[GW (G0W0@PBEsol)] chalcopyrite AgAlS2 (I-42d), +1.5% shear strain between [110] and [001]: computed band gap = 3.01 eV; vs experiment: unstrained AgAlS2 (chalcopyrite, I-42d): band gap = 3.13 eV
[HSEsol] SnIn2ZnN4 (Pm): computed band gap = 0.52 eV
[r2SCANh] GaAl3In6P10 (Pm), under biaxial strain of -4.5% in the (100) plane, other dimensions fixed: computed band gap = 1.71 eV
[r2SCAN] NiRh2Cs2S4 (Cm) (remark: doubtful: the gap is so narrow that the bands may be crossed or inverted): computed band gap = 0.09 eV
[HSE06] Ta7Ni (I4/mmm), at 4.5 GPa: computed band gap = 0.00 eV
[MS-PBEl] FeCuRbTe2 (I-4m2) (remark: not the ground state): computed band gap = 0.00 eV
[LDA] TiW2CrN2 (P4mm): computed band gap = 0.00 eV
[HSE06] WSrBa2O6 (C2/m), under biaxial strain of +0.75% in the (010) plane: computed band gap = 4.30 eV
[HSE12s] Ba2AgPd3Zn4 (C222): computed band gap = 0.00 eV
[HSE06] RbKH2I4 (I422), I422 order with 33% unlike pairs: computed band gap = 4.70 eV
[HSE03] Ag2Pt4Se3S3 (P3m1): computed band gap = 0.72 eV
[PBEsol+U] RbNiO6I (P312): computed band gap = 1.84 eV
[PBEsol] Bi2Se3 (R-3m): computed band gap = 0.00 eV; vs experiment: band gap = 0.2 eV (trigonal layered, optical measurement)
[HISS] Hg3CdS4 (P-43m): computed band gap = 1.24 eV
[HSE06] AlAgPdHf (P4_2/mmc): computed band gap = 0.00 eV
[r2SCAN] W2VSi6 (Immm), at 12 GPa: computed band gap = 0.00 eV